Computed values

- Mo2OsTe4 (P-1): r2SCAN meta-GGA calculated smallest direct gap 0.650 eV
- C10H10Br2CdN6O2 (P-1), on the lattice of C10H10Cl2CdN6O2: rVV10 calculated smallest direct gap 1.955 eV
- Rb₂CaMgBi₂ (P-4m2): vdW-DF3-opt2 calculated smallest direct gap 0.614 eV
- Ag6AsPS6 (R3): HSE06@PBE calculated smallest direct gap 2.473 eV
- SrPbMo₂O₈ (I-4), -0.8% uniaxial strain along [001]: OFR2 calculated smallest direct gap 3.237 eV
- C₆H₁₀Cl₄N₄Sn (P-1), at 4 GPa: HSE06+D3 calculated smallest direct gap 2.262 eV
- SnSeO (P3₁), -0.5% biaxial strain in the (0001) plane: HSE06 hybrid DFT calculated smallest direct gap 2.365 eV
- Zn₃SbI₃ (Pm): HSE06 hybrid DFT calculated smallest direct gap 1.848 eV
- Cs₄Rb₂SbP (P-6m2): PBEsol+D3(BJ) (remark: doubtful: the gap is so narrow that the bands may be crossed or inverted) calculated smallest direct gap 0.380 eV
- Pb₂ZnS₃ (I4/mmm): EV93 calculated smallest direct gap 1.486 eV
- Ag₂SnCl₆ (R-3), -2% biaxial strain in the (0001) plane: mTASK calculated smallest direct gap 2.952 eV
- CsSnSb (P6₃mc): TPSS calculated smallest direct gap 0.518 eV
- HfSe₂ (Pca2₁): r2SCAN meta-GGA calculated smallest direct gap 1.458 eV [expt.: HfSe2 (1T, P-3m1): smallest direct gap = 2.02 eV (reflectivity)]
- CsRbBr₂Cl₄ (R-3m): HSE06 hybrid DFT calculated smallest direct gap 3.970 eV, shear modulus (Hill average) 4.25 GPa, Young's modulus (Hill average) 11.17 GPa, elastic constant C11 14.93 GPa, elastic constant C12 8.16 GPa, elastic constant C13 4.27 GPa
- Tl3SeO4F (I4/mcm), on the lattice of K3SeO4F: HSE06@PBE calculated smallest direct gap 3.785 eV
- BaCaPH (P6₃mc): evGW0@PBEsol calculated smallest direct gap 2.896 eV
- Li₄WO₅ (I4): DSH calculated smallest direct gap 6.475 eV [expt.: Li4WO5 (P-1): band gap = 4.12 eV (powder, UV-Vis diffuse reflectance)]
- TeSbCl (P3m1): r2SCAN-L calculated smallest direct gap 1.291 eV
- Cu₂CdGeSe₂Te₂ (C2), -2.4% biaxial strain in the (010) plane: mBJ calculated smallest direct gap 0.528 eV
- AlB₂N₃ (Cm), at 3 GPa: HSE06@PBE calculated smallest direct gap 4.355 eV
- C₆H₄ClN₃ (P-1), at 1.5 GPa: rVV10 calculated smallest direct gap 2.667 eV
- C₂₄H₁₈N₆ (P-1): DFT-LDA (remark: doubtful: the gap is so narrow that the bands may be crossed or inverted) calculated smallest direct gap 0.174 eV
- Bi₂Sb₂SeTe₅ (Cm), +3% shear strain between [100] and [010]: r2SCAN+D3(BJ) calculated smallest direct gap 0.400 eV
- HfSiC₂ (Pmc2₁): DFT (PBEsol) (remark: doubtful: the gap is so narrow that the bands may be crossed or inverted) calculated smallest direct gap 0.524 eV